Calculated properties

With DFT (r2SCAN), we obtain for GaPtZr (Pnma, orthorhombic) a B<sub>0</sub> of 168 GPa.
When YAl2 (Fd-3m) is measured, the bulk modulus is 80 GPa. With DFT (r2SCAN), we obtain for yttrium dialuminide (Cmmm, orthorhombic) a B<sub>0</sub> of 71 GPa.
When Sb2Se3 (Pnma) is measured, the bulk modulus is 30 GPa (powder, pressure-volume equation of state). Calculations on antimony(III) selenide (P-3m1, trigonal) with r2SCAN+rVV10 yield a B<sub>0</sub> of 35 GPa.
With DFT (r2SCAN), we obtain for AlTi<sub>2</sub>Zn<sub>2</sub> (P4/m, tetragonal) a B<sub>0</sub> of 111 GPa.
With r2SCAN+U+rVV10, we obtain for 1T-chromium ditelluride a B<sub>0</sub> of 39 GPa.
With DFT (r2SCAN), we obtain for AuSi (Cmcm, orthorhombic) a B<sub>0</sub> of 65 GPa.
Calculations on GeS<sub>3</sub>Y<sub>4</sub> (I4/mmm, tetragonal) with r2SCAN+rVV10 yield a B<sub>0</sub> of 92 GPa.
With DFT (r2SCAN), we obtain for BeHg<sub>3</sub>Se<sub>4</sub> (I-42m, tetragonal) a B<sub>0</sub> of 56 GPa.
Measurements on Bi2Te3 (R-3m) find a bulk modulus of 37.4 GPa (at room temperature). With r2SCAN+rVV10, we obtain for bismuth(III) telluride (P2<sub>1</sub>/m, monoclinic) a B<sub>0</sub> of 26 GPa.
Calculations on ordoñezite (zinc antimonate) with DFT (r2SCAN) yield a B<sub>0</sub> of 197 GPa.
With r2SCAN+D4, we obtain for AgTe<sub>5</sub> (Cmcm, orthorhombic) a B<sub>0</sub> of 50 GPa.
Calculations on Zr4N (Cmce) with DFT (r2SCAN) yield a B<sub>0</sub> of 118 GPa.
Experimentally, Fe (Im-3m) has a bulk modulus of 170 GPa (293 K). With DFT (r2SCAN), we obtain for bcc elemental iron a B<sub>0</sub> of 177 GPa.
With r2SCAN+rVV10, we obtain for Sr2LuBiO6 (P21/c) a B<sub>0</sub> of 139 GPa.
With DFT (r2SCAN), we obtain for As<sub>2</sub>MgO<sub>8</sub>Zn<sub>2</sub> (P2<sub>1</sub>/c, monoclinic) a B<sub>0</sub> of 75 GPa.
Calculations on Ni<sub>4</sub>SnZr (F-43m, cubic) with DFT (r2SCAN) yield a B<sub>0</sub> of 180 GPa.
With DFT (r2SCAN), we obtain for NdBi (Fm-3m) a B<sub>0</sub> of 55 GPa.
Calculations on Nd3Dy (P63/mmc) with r2SCAN+rVV10 yield a B<sub>0</sub> of 34 GPa.
Calculations on Si<sub>2</sub>Te (P-1, triclinic) with r2SCAN+D4 yield a B<sub>0</sub> of 30 GPa.
With DFT (r2SCAN), we obtain for Mo<sub>4</sub>Ta (I4/m, tetragonal) a B<sub>0</sub> of 261 GPa.
With r2SCAN+rVV10, we obtain for Al<sub>7</sub>BN<sub>8</sub> (Cm, monoclinic) a B<sub>0</sub> of 223 GPa.
With DFT (r2SCAN), we obtain for Hf<sub>3</sub>NSc (Pm-3m, cubic) a B<sub>0</sub> of 137 GPa.
Calculations on Sc6SbS4 (Cmcm) with r2SCAN+rVV10 yield a B<sub>0</sub> of 95 GPa.
Calculations on InPdSb (P4<sub>2</sub>/mmc, tetragonal) with r2SCAN+rVV10 yield a B<sub>0</sub> of 94 GPa.